DFT results

Crystal	Symmetry	System	Theory	Calculated band gap E_g [eV]	measured
TiSn₂O₆	#5	-	HSE	4.43	-
ordered AlP₀.₇₅As₀.₂₅	#160	[11-20] axis strained uniaxially by -1%	GGA-PBEsol	1.04	-
ordered InAs₀.₅Sb₀.₅	#156	-	PBEsol+D3(BJ)	0.00	InAs0.5Sb0.5 (alloy, zinc blende, F-43m): band gap = 0.11 eV (film, 5 K, magneto-infrared transmission)
Pb₄SnTe₅	#12	-	PW91	0.57	Pb0.8Sn0.2Te (alloy, Fm-3m): band gap = 0.21 eV (300 K, p-type, near-surface region, from extrapolation of capacitance curve, electrolyte capacitance-voltage)